BiSbSe2Te (R3m) / LDA (remark: doubtful: the gap is so narrow that the bands may be inverted) / directional harmonic mean hole mass ⟨1/m_h*⟩⁻¹: 0.069 m_0
wurtzite gallium arsenide (P63mc) / r2SCAN / mean atomic volume: 22.7 Å³/atom; vs expt.: GaAs (F-43m): volume 22.59 Å³/atom (diffraction)
B2 sodium chloride (Pm-3m) / PBE / direction-averaged optical dielectric constant: 2.705 / isotropically averaged refractive index n(λ → ∞): 1.645 / linear birefringence (e-ray index minus o-ray index): 0.000; vs expt.: NaCl (Fm-3m): refractive index 1.49 (mid-IR optics); NaCl (cubic, Fm-3m): electronic permittivity 2.25
cubic rubidium hexaiodostannate, biaxial ε_∥ = +2.4%, (001) plane / PBE / mean atomic volume: 47.3 Å³/atom; vs expt.: unstrained Rb2SnI6 (Fm-3m): volume 43.36 Å³/atom (diffraction)
BaSrSnTiO6 (Pmmm) / PBEsol / mean atomic volume: 13.0 Å³/atom
Al2NP (R3m), +0.5% uniaxial deformation along [1-100] / r2SCAN / lowest q = 0 optical phonon frequency ν_opt (minus sign if imaginary): 162.5 cm⁻¹
ordered W0.25Mo0.75Te2 (Imm2), +1.5% uniaxial deformation along [001] / LDA (remark: doubtful) / average electron effective mass: 0.58 m_0
YSc2In3N6 (P3m1), +2% biaxial strain in the (0001) plane, other dimensions held / PBEsol / calculated energy gap: 1.26 eV
Co3Ru3Ta2 (Pmmm) / PBE / mean atomic volume: 13.5 Å³/atom
Li5In3O4 (C2/m) / PBE / near-Fermi-level density of states (DOS, window half-width ≈ 0.4 eV): 0.153 states/eV per atom
WTaS4, 2D sheet / PBE / E_form: -0.92 eV per atom
CsCl-type SiCo (Pm-3m) / MACE-MPA-0 (machine-learned potential) (remark: doubtful: the cell is unstable against strain in DFT) / isotropic shear modulus μ (Hill approximation): 64.30 GPa / modulus of elasticity (Hill average): 178.4 GPa / C11: 297.9 GPa / C12: 246.4 GPa / C44: 116.7 GPa / ν_VRH: 0.387
Al2NiNb (I-4m2), (001)-plane biaxial strain: +3%, cell clamped out of plane / PBE (remark: without LO-TO splitting) / top zone-centre optical mode: 328 cm⁻¹
Sb3O7F (Cmmm) / PBE / mean atomic volume: 12.4 Å³/atom
beta-hafnium nitride iodide / PBE+D3(BJ) (remark: without LO-TO splitting) / top zone-centre optical mode: 596 cm⁻¹
SnSSe (R3m) / optB88-vdW / C44: -3.85 GPa
Ru6MoNb (P4/mmm) / PBE / near-Fermi-level density of states (DOS, window half-width ≈ 0.2 eV): 1.068 states/eV per atom
Ti2RuBa3O9 (P4/mmm) / SevenNet-0 (machine-learned potential) / mean atomic volume: 13.2 Å³/atom
NiCoFe2 (P2/m), (100)-plane biaxial strain: -2.4%, cell clamped out of plane / PBE / magnetic moment per atom: 1.88 Bohr magnetons per atom
wurtzite indium nitride / PET-MAD-S 1.6 (machine-learned potential) / isotropic shear modulus μ (Hill approximation): 54.64 GPa / modulus of elasticity (Hill average): 144.9 GPa / C11: 220.3 GPa / C12: 111.8 GPa / C13: 91.38 GPa / C33: 222.6 GPa; vs expt.: C12 104 GPa (298 K); InN (P63mc): C11 225 GPa (film, grazing-incidence inelastic x-ray scattering), C13 108 GPa (film, grazing-incidence inelastic x-ray scattering), C33 265 GPa (film, grazing-incidence inelastic x-ray scattering)
AlScMgO4 (R3m), 4 GPa / PBEsol / mean atomic volume: 10.5 Å³/atom
NbSc2O5 (Cmc21) / MACE-MPA-0 (machine-learned potential) (remark: without LO-TO splitting) / top zone-centre optical mode: 610 cm⁻¹
PbGeO2 (P4/nmm) / HSE06@PBE / calculated minimum direct band gap: 2.404 eV
SnCdMg3SiO8 (R3m) / PBEsol (remark: doubtful) / directional harmonic mean hole mass ⟨1/m_h*⟩⁻¹: 1.711 m_0